Simulation summary

1. orthorhombic HfTiN (100) [Pmn21, #31], 7.9 Å film: MACE-MPA-0 (machine-learned potential) surface energy per unit area 2.17 J/m2
2. tetragonal TlIn3S4 [I-42m, #121]: DFT-PBEsol volume per atom 24.4 Å3/atom
3. orthorhombic ordered W0.5Mo0.5N [Pmm2, #25]: RPBE density of electronic states g(E) within roughly 0.4 eV on either side of the Fermi level 0.542 states/eV per atom
4. Mg3Cd3Se4S2 [Cm]: MACE-MPA-0 (machine-learned potential) arithmetic mean of the Voigt and Reuss shear moduli 15.59 GPa, Hill Young's modulus EH 41.94 GPa, frequency of the highest optical mode at Γ in the computed cell 296.7 1/cm, ΔH_mix relative to MgCdS2 (P3m1) and MgCdSe2 (P3m1) 2.463 meV atom⁻¹, VRH Poisson's ratio 0.345, polycrystalline longitudinal sound velocity 4.062 km/s
5. monoclinic ordered MoS0.75TeSe0.25 [Pm, #6]: HSE06@PBE computed band gap Eg 1.00 eV
6. LaAl2Pb2 [P-3m1]: SevenNet-0 (machine-learned potential) stiffness matrix element C44 9.88 GPa
7. tetragonal Ba2ZnGe2O7 [P-421m, #113], neutral vacancy on the Ba sublattice (VBa), 24-atom cell: DFT-r2SCAN net spin magnetisation per cell 2 Bohr magnetons, max. atomic spin moment ms 0.219 Bohr magnetons
8. monoclinic PdAuSn8 [C2, #5]: DFT-PBE cell parameter a 6.591 Å, b-axis lattice constant 11.72 Å, lattice parameter c 6.630 Å
9. LaN3O6 [R3m], Ba substituting for La, 1 in 5: DFT-PBEsol (remark: doubtful) substitution energy E_sub 2.44 eV
10. MnP-type chromium phosphide (100), 10.6 Å film: SevenNet-0 (machine-learned potential) surface energy per unit area 1.95 J/m2
11. β-antimony trioxide (001), 8.1 Å film: DFT-PBEsol surface energy per unit area 0.78 J/m2
12. monoclinic TeSe2 [C2, #5]: DFT (LDA) (remark: doubtful: it relaxed to a cell whose proportions differ from the given one's by over 8%) mixing enthalpy (reference states: Se and Te, both in space group P3121) -9.697 meV atom⁻¹
13. CoNi2Si6 [Immm], (100) surface, 3.8 Å film: DFT (LDA) surface energy per unit area 1.75 J/m2
14. trigonal CdZn5S3Se3 [P3m1, #156], Ga atom occupying a Zn lattice site (GaZn) (site 3 of 5), 5% Ga: DFT-PBEsol (remark: doubtful: the moment doesn't fit the electron count, so bands are partly filled on this k-mesh) net spin magnetisation per cell 0.558 Bohr magnetons, max. atomic spin moment ms 0.138 Bohr magnetons
15. HgTe [F-43m], (110) surface, 11.8 Å film: DFT-r2SCAN computed Eg (direct) 0.555 eV [measured: bulk HgTe (F-43m): band gap = 0 eV (a semimetal, at an unstated temperature)]
16. Al3P2As [P3m1], (11-20) surface, 3.9 Å film: DFT-PBE VBM depth below vacuum 5.88 eV
17. Ga8GeAs7 [P-4m2], far pair: DFT-PBE computed maximum gap around the Fermi energy 0.301 eV, computed energy gap between occupied and unoccupied states 0.000 eV
18. tetragonal Sr2ZnMoO6, W atom occupying a Mo lattice site (WMo), 1 in 4: r²SCAN+D3(BJ)-ATM substitution energy E_sub -1.18 eV
19. tetragonal VAl (110) [P4/mmm, #123], 3.8 Å film: DFT-PBE mean distance to the closest neighbouring atom 2.598 Å, separation of the film's two opposite outermost atomic planes 2.009 Å, min. internuclear distance 2.488 Å
20. monoclinic Ag3NbO4 [C2/c, #15]: PW91 (remark: doubtful) reciprocal of the direction-averaged inverse hole effective mass 1.512 m0
21. MnP-type platinum silicide (001), 8.9 Å film: DFT-PBEsol surface energy per unit area 1.75 J/m2
22. Si [P-1], C substituting for Si (site 4 of 4), 1 in 32: SevenNet-0 (machine-learned potential) substitution energy E_sub 1.31 eV
23. InAl3Ga2N6 [P1]: PET-MAD-S 1.6+D3(BJ) (machine-learned potential) ΔH_mix relative to InGa5N6 (R3) and InAl5N6 (R3) 3.573 meV atom⁻¹
24. trigonal Mg2ZnO3 (11-20) [P-3m1, #164], 4.5 Å film: DFT-PBEsol electron affinity χ 3.83 eV